DFT (r2SCAN) predicts that Te substituting for As (site 4 of 4) in In3Ga3As4Sb2 (space group Pm) (1 in 8) has a lattice parameter a of 7.494 Å, a unit cell dimension b of 4.331 Å, a unit cell dimension c of 10.57 Å, a mean dopant–neighbour distance over the 4 closest atoms of 2.808 Å and a relative variation of the volume per atom of 3.336 %. r2SCAN+D3(BJ) gives Hf2Zr2S5Se3 (space group P3m1) a lattice parameter a of 3.693 Å and a unit cell dimension c of 23.96 Å. DFT (r2SCAN) gives a hafnium-for-zirconium substitution (Hf<sub>Zr</sub>) (14-fold site) in Zr<sub>3</sub>AlN (space group Cmcm, No. 63) (16.7% Hf doping) a lattice parameter a of 3.358 Å, a unit cell dimension b of 11.56 Å, a unit cell dimension c of 8.941 Å, a mean dopant–neighbour distance over the 2 closest atoms of 2.270 Å and a relative variation of the volume per atom of -0.788 %. DFT (PBEsol) predicts that Ge<sub>7</sub>S<sub>3</sub>Se<sub>2</sub>Te<sub>2</sub> (space group Cm, No. 8) has a lattice parameter a of 17.28 Å, a unit cell dimension b of 3.938 Å and a unit cell dimension c of 10.06 Å. hybrid DFT (HSE06) gives ordered Cs<sub>0.5</sub>Rb<sub>0.5</sub>InO (space group P1, No. 1) a lattice parameter a of 14.14 Å, a unit cell dimension b of 3.603 Å, a unit cell dimension c of 6.625 Å, a density of 4.903 g cm⁻³, a mean nearest-neighbor separation of 2.464 Å and an average nearest-neighbor distance around Rb (CN = 3) of 3.045 Å. DFT (PBEsol) predicts that a (010)-oriented film of IrTe<sub>5</sub> (thickness: approx. 8 Å) has a lattice parameter a of 7.661 Å, a unit cell dimension b of 12.52 Å, a mean nearest-neighbor separation of 2.641 Å and a thickness excluding van der Waals radii of 6.330 Å. DFT (r2SCAN) predicts that a bromine-for-chlorine substitution (Br<sub>Cl</sub>) in Na<sub>3</sub>CrCl<sub>6</sub> (space group P-31c, No. 163) (1/24 substitution) has a lattice parameter a of 6.816 Å, a unit cell dimension c of 12.07 Å, an average distance from the impurity site to its closest neighbour of 2.521 Å and a relative variation of the volume per atom of 0.760 %. r2SCAN+D3(BJ) gives an arsenic-for-selenium substitution (As<sub>Se</sub>) (site 3 of 3) in ordered GeS<sub>0.5</sub>Se<sub>1.5</sub> (space group Cm, No. 8) (8.33% As doping) a lattice parameter a of 10.95 Å, a unit cell dimension b of 6.065 Å, a unit cell dimension c of 6.042 Å, a mean dopant–neighbour distance over the 2 closest atoms of 2.431 Å and a relative variation of the volume per atom of -0.731 %. DFT (PBEsol) gives Se substituting for S (site 3 of 4) in Ag2SbAlS4 (space group P1) (1 in 16) a lattice parameter a of 5.525 Å, a unit cell dimension b of 5.673 Å, a unit cell dimension c of 6.496 Å, a mean dopant–neighbour distance over the 4 closest atoms of 2.596 Å and a relative variation of the volume per atom of 0.736 %. DFT (r2SCAN) predicts that Sr2IrCd2 (space group C2/m) (remark: doubtful: the k-mesh, or the interpolation on it, may be too coarse) has a lattice parameter a of 11.56 Å, a unit cell dimension b of 4.402 Å and a unit cell dimension c of 12.06 Å. DFT (r2SCAN) predicts that a silicon-for-carbon substitution (Si<sub>C</sub>) in Y<sub>2</sub>CS (space group R-3m, No. 166) (1/7 substitution) has a lattice parameter a of 3.772 Å, a unit cell dimension c of 19.16 Å, a mean dopant–neighbour distance over the 6 closest atoms of 2.738 Å and a relative variation of the volume per atom of 3.360 %. DFT (PBEsol) gives EuCl<sub>2</sub> (space group Pnma, No. 62) a lattice parameter a of 7.362 Å, a unit cell dimension b of 4.401 Å and a unit cell dimension c of 8.831 Å. When it is measured, a = 7.51, b = 4.5, c = 8.93 Å (X-ray diffraction, on the paper's own axes).